BaLuTe2 in R-3m, rhombohedral by MACE-MPA-0 (machine-learned potential) => lowest zone-centre optic mode frequency (negative when imaginary) 63.87 1/cm
WNb4 in C2/m by vdW-DF2 => mean atomic volume 18.7 Å^3/atom
CuIn3P2Se2 in P-4m2 by HSE (remark: doubtful: it includes the strain energy of another functional's geometry) => enthalpy of formation -0.46 eV per atom
HfRu2TiO8 in Cmm2, orthorhombic by DFT-LDA => enthalpy of formation -2.45 eV per atom
TiSn2O6 in P-31m, trigonal by LDA+U => computed minimum direct band gap 2.445 eV
PbO in Imm2, orthorhombic, +1.6% (001) biaxial strain by B1WC => computed minimum direct band gap 2.419 eV; vs measured: unstrained PbO (P4/nmm): smallest direct gap 2.84 eV (300 K, optical absorption)
Mg2Hg3OTe4 in R3m by r²SCAN => mean atomic volume 31.0 Å^3/atom
Cd4SSe3 in R-3m by GGA-PBEsol => computed band-gap energy 0.00 eV
4H-ZnS in P63mc, -2% uniaxial strain along [11-20] by DFT-LDA => E_strained − E_unstrained 2.432 meV/atom, uniaxial tensile stress (negative in compression) -2.096 GPa
GaAl3BSb5 in R3m, rhombohedral by SevenNet-l3i5 (machine-learned potential) (remark: without LO-TO splitting) => maximum zone-center phonon frequency (no LO-TO splitting) 478 1/cm
ordered Ge0.5Si0.5C in P-6m2, hexagonal, +1% [11-20] uniaxial strain by r²SCAN+D3(BJ) => lowest zone-centre optic mode frequency (negative when imaginary) 48.51 1/cm
BaAu2SnTe4 in I222, orthorhombic by GAM (remark: doubtful: it relaxed to a cell whose proportions differ from the given one's by over 8%) => hole conductivity effective mass (directional harmonic mean) 0.935 m_e, Voigt–Reuss–Hill shear modulus 5.61 GPa, polycrystalline Young's modulus (Hill) 14.94 GPa, Poisson's ratio from the Hill-averaged bulk and shear moduli 0.330, polycrystalline longitudinal sound velocity 1.920 km/s
ZnTe in P6422, hexagonal, -2.4% (11-20) biaxial strain by r²SCAN => lowest zone-centre optic mode frequency (negative when imaginary) 50.39 1/cm
YInCu2O4 in R-3m, rhombohedral, 2/2 SL by PET-OMat-S (machine-learned potential) => mean atomic volume 15.0 Å^3/atom
δ′-Ti2N in I41/amd, tetragonal, +2% (001) biaxial strain by PET-OMat-S (machine-learned potential) => lowest zone-centre optic mode frequency (negative when imaginary) 190.8 1/cm
Zr2PtAl3 in P3m1, trigonal by r²SCAN-L => enthalpy of formation -0.27 eV per atom